First-principles data

HSE03 predicts that SnTiO4 in P-3m1 (on the lattice of GeTiO4) has a calculated direct gap E_g,dir of 5.207 eV. PBE predicts that BaZn2CTe in P3m1 (remark: without LO-TO splitting) has a highest phonon wavenumber at q = 0 (without LO–TO splitting) of 500 cm^-1. PBE predicts that lautite (CuAsS) in Pnma, orthorhombic has a volume per atom of 20 A^3/atom. When it is measured, the volume is 19.37 Å³/atom (diffraction). PBEsol predicts that HgPbSSe in Pmm2, orthorhombic has a calculated VBM–CBM gap of 0.3 eV. SCAN gives B2 ruthenium aluminide in Pm-3m, cubic (at 4 GPa) a volume per atom of 13 A^3/atom. As measured, RuAl (Pm-3m) at ambient pressure has a volume of 13.39 Å³/atom (diffraction). PBE gives GeBiInTe4 in I-4m2, tetragonal (at 8 GPa) a volume per atom of 28 A^3/atom. PBE+D3(BJ) gives WMo2VS8 in P3m1, trigonal (-1.5% biaxial strain in the (0001) plane) a strain component in the direction normal to (0001) of 0.526 %. LDA predicts that MnFeCo2 in P4mm, tetragonal (remark: doubtful) has a total magnetic moment per atom of 0.6 Bohr magnetons per atom.